PBE0 predicts that KAg₂SbS₄ [I4̄2m, tetragonal] has an average volume per atom of 26.1 A^3/atom. Experimentally, it has a volume of 25.01 Å³/atom (diffraction).

rev-vdW-DF2 predicts that Na3MoO4Cl [P4/nmm] has an average volume per atom of 16.6 A^3/atom. Measurements on Na3MoO4Cl (P4/nmm) find a volume of 16.66 Å³/atom (296 K, diffraction).